DFT results

trigonal AlGaN₂ [#156], neutral antisite Al on the Ga sublattice, supercell size: 36 atoms / PBEsol / average outward movement of the atoms coordinating the defect site: -0.045 angstrom / maximum atomic displacement in the host lattice: 0.051 angstrom
GaAlSb2 [Cm], (010) surface, 11.2 Å film / PBE / ⟨dNN⟩: 2.764 angstrom / distance between the top and bottom atomic planes of the slab: 9.304 angstrom / shortest interatomic contact: 2.680 angstrom
trigonal NiCoFe (112̄0) surface [#156], 6.0 Å thick layer / PBE / ⟨dNN⟩: 2.391 angstrom / distance between the top and bottom atomic planes of the slab: 4.050 angstrom / shortest interatomic contact: 2.356 angstrom
rhombohedral GaTlSeTe [#160] / PBE+D3(BJ) / atomic volume: 30 A^3/atom
Na6S2O8FCl [Fm-3m], Pb substituting for Na, 1 in 12 / PBE / computed energy gap between occupied and unoccupied states: 0.000 eV
monoclinic WMoO₄ [#7] / PBEsol / average distance between W and its 6 nearest neighbours: 1.999 angstrom
trigonal AlIn₂P₃ (101̄0) surface [#164], 6.5 Å thick layer / PBEsol / ⟨dNN⟩: 2.531 angstrom / distance between the top and bottom atomic planes of the slab: 6.795 angstrom / shortest interatomic contact: 2.396 angstrom
orthorhombic GeSiO₄ [#65], Cl-for-O substitution (next to 1 Ge and 2 Si), substituted fraction x = 1/16 / SevenNet-l3i5 (machine-learned potential) / substitutional energy: 4.5 eV
Cs3KAg4O4 [Imm2] / PBEsol / enthalpy of formation: -0.8 eV atom⁻¹
rhombohedral AlGa₅As₆ [#146], neutral antisite As on the Al sublattice, vs. pure elements, 48 atoms/cell / PBE / E_f: 2.1 eV
w-BN, neutral N-site vacancy, supercell size: 48 atoms / PBE / cell spin magnetic moment: 1 μ_B / highest spin moment of any atom: 0.196 μ_B
hexagonal NiCsCl₃ [#194], Cu-for-Ni substitution, doped with 16.7% copper / r2SCAN / computed largest spacing between adjacent energy levels near the Fermi level: 1.368 eV / computed energy gap between occupied and unoccupied states: 0.792 eV; vs experiment: undoped NiCsCl3 (P63/mmc): optical gap = 3.51 eV (powder, diffuse reflectance)
α-SnS [#62], isolated sheet, 1L / rVV10 / ionization potential: 4.8 eV; vs experiment: SnS (Pnma): ionisation energy = 4.71 eV (single crystal, 300 K, XPS)
trigonal Ge₅Si₂C [#156], neutral Ge-site vacancy (site 3 of 5), supercell size: 32 atoms / LAK / density of states within about 0.4 eV of the Fermi energy: 0.154 states/eV per atom
As2Si3O9 [P63/m], sheet, 1 layer / PBE+D3(BJ) / electron affinity χ: 1.5 eV
orthorhombic ReMoW₂S₈ [#25], neutral native Mo interstitial, vs. pure elements, 24 atoms/cell / r2SCAN (remark: doubtful: it includes the strain energy of another functional's geometry) / E_f: 2.2 eV